compound  symmetry  system  theory  result  observed
ordered Be<sub>2</sub>ZnSe<sub>2.5</sub>Te<sub>0.5</sub>  P3m1  +1% isotropic strain within the (0001) plane  HSE06  a-axis length 3.854 Å; lattice constant c 18.86 Å; volumetric mass density 4.718 g/cc; average nearest-neighbor distance ⟨d<sub>NN</sub>⟩ 2.290 Å; minimum distance from Te to its nearest neighbors 2.395 Å; largest Te–ligand distance in the first coordination shell 2.632 Å  -
HfSn2Se6  R-3  +1% biaxial strain in the (0001) plane  HSE06+D3  a-axis length 6.652 Å; lattice constant c 19.11 Å; volumetric mass density 6.054 g/cc; average nearest-neighbor distance ⟨d<sub>NN</sub>⟩ 2.700 Å; minimum distance from Sn to its nearest neighbors 2.705 Å; largest Sn–ligand distance in the first coordination shell 2.706 Å  -
ordered Sr<sub>3</sub>As<sub>1.5</sub>P<sub>0.5</sub>  Cm  -  PBEsol  a-axis length 16.14 Å; b lattice parameter 5.181 Å; lattice constant c 8.972 Å; volumetric mass density 4.161 g/cc; average nearest-neighbor distance ⟨d<sub>NN</sub>⟩ 3.103 Å; cell angle beta (conventional cell) 123.8 deg  -
2H-WTe<sub>2</sub>  P6<sub>3</sub>/mmc  under uniaxial strain of -1.5% in the [11-20] direction  r2SCAN+rVV10  a-axis length 3.539 Å; lattice constant c 14.29 Å; volumetric mass density 9.493 g/cc; average nearest-neighbor distance ⟨d<sub>NN</sub>⟩ 2.719 Å; minimum distance from Te to its nearest neighbors 2.719 Å; largest Te–ligand distance in the first coordination shell 2.730 Å  unstrained WTe2 (Pmn21): density 9.4 g/cm³
Sc6CuAuAl4  I4/mmm  -  r2SCAN  a-axis length 4.773 Å; lattice constant c 19.97 Å; volumetric mass density 4.659 g/cc; average nearest-neighbor distance ⟨d<sub>NN</sub>⟩ 2.892 Å  -
TiMoCo6  P-6m2  at 8 GPa  r2SCAN  a-axis length 4.990 Å; lattice constant c 4.019 Å; volumetric mass density 9.532 g/cc; average nearest-neighbor distance ⟨d<sub>NN</sub>⟩ 2.421 Å; minimum distance from Ti to its nearest neighbors 2.495 Å; largest Ti–ligand distance in the first coordination shell 2.510 Å  -
keatite (SiO<sub>2</sub>)  -  under uniaxial strain of -0.75% in the [001] direction  PBEsol  a-axis length 7.545 Å; lattice constant c 9.025 Å; volumetric mass density 2.330 g/cc; average nearest-neighbor distance ⟨d<sub>NN</sub>⟩ 1.615 Å; minimum distance from O to its nearest neighbors 1.612 Å; largest O–ligand distance in the first coordination shell 1.622 Å  unstrained SiO2 (keatite, P41212): a = 7.46, c = 8.61 Å; unstrained SiO2 (phase not stated): density 2.65 g/cm³ (crystalline)
CsAu  Pm-3m  at p = 2 GPa  PBEsol  a-axis length 4.032 Å; volumetric mass density 8.359 g/cc; average nearest-neighbor distance ⟨d<sub>NN</sub>⟩ 3.491 Å; minimum distance from Cs to its nearest neighbors 3.491 Å; largest Cs–ligand distance in the first coordination shell 3.491 Å; volume change -9.612 %  CsAu (CsCl type, Pm-3m) at ambient pressure: density 7.065 g/cm³; CsAu (Pm-3m) at ambient pressure: a = 4.258 Å (single crystal, single-crystal structure refinement)
C<sub>5</sub>H<sub>8</sub>O<sub>3</sub>S<sub>2</sub>  P2<sub>1</sub>/c  at p = 2 GPa  HSE06+D3  a-axis length 4.565 Å; b lattice parameter 13.86 Å; lattice constant c 11.10 Å; volumetric mass density 1.724 g/cc; average nearest-neighbor distance ⟨d<sub>NN</sub>⟩ 1.187 Å; minimum distance from C to its nearest neighbors 1.087 Å  C5H8O3S2 (P21/c): a = 4.739, b = 14.784 Å (single crystal, 150 K, single-crystal X-ray diffraction, on the paper's own axes)
Au<sub>2</sub>InBi<sub>2</sub>  P2<sub>1</sub>/m  +1.6% isotropic strain within the (100) plane  PBEsol  a-axis length 5.686 Å; b lattice parameter 4.588 Å; lattice constant c 9.961 Å; volumetric mass density 11.85 g/cc; average nearest-neighbor distance ⟨d<sub>NN</sub>⟩ 2.837 Å; minimum distance from Au to its nearest neighbors 2.789 Å  -
LaAgTiO<sub>4</sub>  P4/nmm  at p = 12 GPa  HSE06  a-axis length 3.645 Å; lattice constant c 12.98 Å; volumetric mass density 6.905 g/cc; average nearest-neighbor distance ⟨d<sub>NN</sub>⟩ 2.029 Å; minimum distance from La to its nearest neighbors 2.342 Å; largest La–ligand distance in the first coordination shell 2.622 Å  LaAgTiO4 (P4/nmm) at ambient pressure: a = 3.747, c = 13.275 Å (diffraction)
VCoSi  Pnma  +1% isotropic strain within the (010) plane  r2SCAN  a-axis length 5.990 Å; b lattice parameter 3.479 Å; lattice constant c 6.839 Å; volumetric mass density 6.429 g/cc; average nearest-neighbor distance ⟨d<sub>NN</sub>⟩ 2.318 Å; minimum distance from Si to its nearest neighbors 2.226 Å  VCoSi (Pnma): a = 5.954, b = 3.596, c = 6.856 Å (293 K, diffraction, on the paper's own axes)